Computed values

According to r2SCAN+D3, zinc-blende gallium(III) phosphide in F-43m has a unit cell dimension a of 5.428 Å. As measured, GaP (F-43m) has a = 5.451 Å (zincblende, 298 K). According to vdW-DF-cx, cubic aluminium antimonide has a bulk modulus of 54 GPa. Measurements on it find a bulk modulus of 59.3 GPa (sphalerite, 300 K, from elastic constants, ultrasonic wave propagation). At the optB86b-vdW level, La4Cu6MnS10 in P-1 shows a unit cell dimension a of 6.517 Å, a b of 7.296 Å, a c-axis lattice parameter of 8.794 Å, a unit-cell parameter α of 83.35 deg, a lattice angle β of 74.29 deg and a γ of 89.84 deg. At the r2SCAN+D3 level, Ba2In2Se5 in Pbca shows a volume per atom of 30.8 Å3/atom. When it is measured, the volume is 30.57 Å³/atom (diffraction). At the DFT-LDA level, chalcopyrite zinc tin antimonide shows a volume per atom of 30.1 Å3/atom. According to HSEsol, smithsonite (zinc(II) carbonate) in R-3c has a ΔE_f of -1.58 eV/atom. As measured, it has a formation enthalpy of -812.78 kJ/mol (smithsonite, 298 K). At the DFT (PBE) level, KClO4 in Pnma shows a unit cell dimension a of 9.095 Å, a b of 5.824 Å and a c-axis lattice parameter of 7.455 Å. When it is measured, a = 8.82 Å (oP24, on the paper's own axes). At the revTPSS level, Heusler Co2VGa shows a magnetic moment per atom of 0.50 Bohr magnetons per atom. As measured, it has a saturation moment per atom of 0.48 μB (L2_1 Heusler). At the DD-r2SCANH with spin-orbit coupling level, orthorhombic LaScO3 in Pnma (on the r2SCAN structure) shows a computed direct gap E_g^dir of 6.64 eV. Experimentally, it has a band gap of 6.0 eV (onset of optical conductivity). According to QSGW with the vertex, niobium(V) bromide (NbBr5) in P-1 (on the r2SCAN+rVV10 structure) has a computed direct gap E_g^dir of 3.34 eV. According to r2SCANh, Heusler Mn2VAl in Fm-3m has a magnetic moment per atom of 1.08 Bohr magnetons per atom. Experimentally, it has a saturation moment per atom of 0.5 μB (L2_1 Heusler). According to QSGW, K2Sn2S5 in C2/c (on the r2SCAN+rVV10 structure) has a computed band gap E_g of 3.30 eV. When K2Sn2S5 (C2/c) is measured, the band gap is 2.36 eV (monoclinic). According to MS2, rock-salt lanthanum monosulphide has a bulk modulus of 87 GPa. In the lab, it shows a bulk modulus of 83 GPa (fcc). At the MS2 level, Zn3In2S6 in P3m1 shows a ΔE_f of -0.64 eV/atom. According to r2SCAN+D4, zircon-type ZrSiO4 has a single-crystal elastic constant C33 of 484 GPa, a single-crystal elastic constant C44 of 111 GPa and a single-crystal elastic constant C66 of 48.9 GPa. Experiment gives it a C33 of 490 GPa (ultrasonic pulse superposition and phase comparison), a C44 of 113.5 GPa (zircon, 293 K, resonant ultrasound spectroscopy) and a C66 of 49 GPa (single crystal, 295 K, adiabatic). At the HSEsol level, cobalt dibromide (CoBr2) in P-3m1 (remark: of the electrons alone, at long wavelengths) shows a refractive index of 1.97 and an optical anisotropy Δn of 0.286.